1. cubic AgAlLi2 [F-43m, #216]: optB88-vdW volume per atom 15.9 Å3/atom; vs experiment: volume = 16.00 Å³/atom (diffraction)
2. HfO2 [P3221]: r²SCANh computed VBM–CBM gap 5.76 eV; vs experiment: HfO2 (monoclinic, P21/c): band gap = 5.7 eV
3. rhombohedral CdSe2Zn [R3m, #160]: PET-OMAD-S (machine-learned potential) formation energy per atom -0.60 eV atom⁻¹
4. cubic CCdTi3 [Pm-3m, #221]: LDA (remark: without LO-TO splitting) highest optical phonon frequency at Γ 689 cm⁻¹
5. 2H-Ge: PBEsol isotropic shear modulus μ (Hill approximation) 45.65 GPa, Young's modulus (Voigt–Reuss–Hill average) 111.2 GPa, stiffness matrix element C11 132.2 GPa, stiffness matrix element C12 37.57 GPa, stiffness matrix element C13 25.44 GPa, stiffness matrix element C33 150.9 GPa; vs experiment: Ge (Fd-3m): shear modulus = 56.46 GPa, Young's modulus = 130 GPa
6. AlB2-type ScB2 [P6/mmm], at 20 GPa: LDA volume per atom 8.8 Å3/atom; vs experiment: ScB2 (P6/mmm) at ambient pressure: volume = 10.08 Å³/atom (diffraction)
7. gamma-AlTi [P4/mmm, #123]: r²SCAN basal-plane resistivity scaling figure of merit (ρ_0λ) 8.538 10⁻¹⁶ Ω m², out-of-plane (c-axis) ρλ product 10.63 10⁻¹⁶ Ω m²
8. rocksalt CaTe, at a pressure of 0.5 GPa: PBEsol stiffness matrix element C44 18.77 GPa, Hill-averaged Poisson ratio 0.245, aggregate compressional wave velocity V_P 4.147 km s⁻¹, polycrystalline transverse sound velocity 2.411 km s⁻¹, θ_D from elastic constants 254.2 K